Crystal  Space group  System  lab value  Functional  Remark  Result
wurtz-kesterite Li₂ZnSnS₄  -  -  band gap = 2.87 eV (powder, diffuse reflectance)  HSE06  -  computed energy band gap 3.36 eV
Bi6IO12  R-3  -  -  r2SCAN+rVV10  the magnetic order is undecided  largest local moment 0.11 μB; Js 0.04 T
PSe₂  P2₁  (212̄) surface  -  r2SCAN+rVV10  -  γ_surf 0.20 J/m2
Cu2CdSiSe4  I-42m  -  -  r2SCANh  -  volume per atom 22.4 Å3/atom
ordered Cd₀.₂Zn₀.₈Te  P3m1  (112̄0) surface  -  r2SCAN+rVV10  -  ionization potential 5.51 eV
Sc₃Sb₂Se  Immm  (010) surface  -  r2SCAN  -  γ_surf 0.54 J/m2
Nb2NiSi2  Immm  -  -  r2SCAN  -  lowest mode Grüneisen parameter among Γ-point phonons above 50 cm⁻¹ 1.49; Gruneisen parameter of the highest-frequency Gamma-point phonon 1.82; pressure derivative of the highest zone-centre vibrational frequency 4.12 cm⁻¹ per GPa; ω_max(Γ) without LO-TO splitting 485 1/cm; pressure coefficient of the highest-frequency Raman mode 4.12 cm⁻¹ per GPa; bulk modulus under hydrostatic pressure 215 GPa
Cu₂CdSnSe₃S  Cm  -  -  Boltzmann equation in r2SCAN  -  ratio of coherence conductivity κc to total lattice thermal conductivity κL at 300 K (BTE with the r2SCAN functional) 1.99 %; mean fractional phonon linewidth ⟨Γ/ω⟩ at T = 300 K from r²SCAN 4.0 %